Calculated properties

formula	space group	system	functional	remark	result	experiment
tetragonal CoPtSi4 (cobalt platinum silicide)	#123	-	r²SCAN	-	density of states within about 0.2 eV of the Fermi level 0.202 states/eV per atom; Drude plasma energy (mean over directions) 5.138 eV; Drude plasma energy (in the basal plane) 5.401 eV; Drude plasma energy (along c) 4.568 eV; resistivity times mean free path, ρλ (mean over directions) 16.27 10⁻¹⁶ Ω m²; resistivity times mean free path, ρλ (in the basal plane) 15.21 10⁻¹⁶ Ω m²	-
rhombohedral Ba2LaRuO6 (barium lanthanum ruthenium oxide)	#148	(0001) plane strained biaxially by +1.5%	HISS	not the ground state	calculated band gap 3.22 eV	-
MnAuGa	P63/mmc	-	rev-vdW-DF2+SOC	-	net magnetic moment 1.14 μB per atom	-
orthorhombic Sn3Si6C	#44	(001) plane strained biaxially by +3%	PBEsol	-	density of states within about 0.2 eV of the Fermi level 0.163 states/eV per atom; energy relative to the unstrained cell 15.21 meV/atom; mean in-plane stress, positive in tension 3.557 GPa	-
2H-tin disulfide	#164	pressurized to 3 GPa	r2SCAN+D3(BJ)	-	volume 21.2 Å³ per atom	-
tetragonal Bi2O2Se (bismuth oxyselenide)	#139	uniaxial strain ∥ [100]: +1%	AM05	-	energy relative to the unstrained cell 0.654 meV/atom; uniaxial stress, positive in tension 1.213 GPa	-
Ba2AlTaO6	Fm-3m	-	r2SCAN+D3(BJ)-ATM	without LO-TO splitting	highest zone-center phonon frequency 789 cm⁻¹	-
TiPdIrAu	I-4m2	-	r²SCAN	-	volume 15.3 Å³ per atom	-
hexagonal Ti-Ag compound TiAg3	#194	-	PBEsol	-	calculated band gap 0.00 eV	-
HgBe4S5	I-4m2	-1% uniaxial strain along [110]	r²SCAN	-	calculated smallest direct gap 2.425 eV	-
orthorhombic Sr2OI2	#72	(100) plane strained biaxially by -1%	r2SCAN+D4	-	volume 31.6 Å³ per atom	unstrained Sr2OI2 (Ibam): volume = 31.09 Å³/atom (173 K, diffraction)
monoclinic Rb2AgInBr4 (rubidium silver indium bromide)	#10	-	r²SCAN	-	hole mass (harmonic mean over directions) 1.491 m_e	-
trigonal Ca2MgS3 (calcium magnesium sulfide)	#164	-	vdW-DF3-opt2	-	elastic Debye temperature 481.4 K	-
orthorhombic V-Ir compound V5Ir	#65	-	optB86b-vdW	-	volume 13.2 Å³ per atom	-
La2Rh3Au	R-3m	on the lattice of La2Rh3Ni	PBEsol	-	resistivity at 300 K 34.1 μΩ cm	-
L12 TiAl3	Pm-3m	-	HISS+SOC	without LO-TO splitting	highest zone-center phonon frequency 364 cm⁻¹	-
tetragonal TiSnO4 (titanium tin oxide)	#119	-	HSE06	-	volume 12.5 Å³ per atom	-
TiAl3-type Pd3Ta	-	uniaxial strain ∥ [100]: +3.6%	PET-MAD-S 1.6 (machine-learned potential)	-	energy relative to the unstrained cell 8.123 meV/atom; uniaxial stress, positive in tension 4.843 GPa	-
MgZn7S4O4	Cm	-	PBEsol	-	transverse speed of sound in a polycrystal 2.717 km/s; elastic Debye temperature 366.6 K	-
rhombohedral Zn3MgS2Se2	#166	-	r²SCAN	-	formation energy -0.85 eV per atom	-
33R-silicon carbide	-	(0001) plane strained biaxially by -1.5%	PBEsol	-	static dielectric constant 10.5	unstrained SiC (phase not stated): static permittivity = 9.72 (300 K)
rhombohedral BeCd3ZnTe5 (beryllium cadmium zinc telluride)	#160	-	PET-OMat-S (machine-learned potential)	-	volume 32.1 Å³ per atom	-
YLuVAsO8	I-4m2	-	r²SCAN	-	density 5.538 g/cm³; mean distance to the nearest neighbour 1.793 Å; lattice constant a 7.045 Å; lattice constant c 6.256 Å; mean distance from Y to its 8 nearest neighbours 2.347 Å; mean distance from Lu to its 8 nearest neighbours 2.338 Å	-
tetragonal ordered Hf0.5Zr0.5O2	#119	(001) plane strained biaxially by +0.75%	PBEsol	without LO-TO splitting	highest zone-center phonon frequency 619 cm⁻¹	-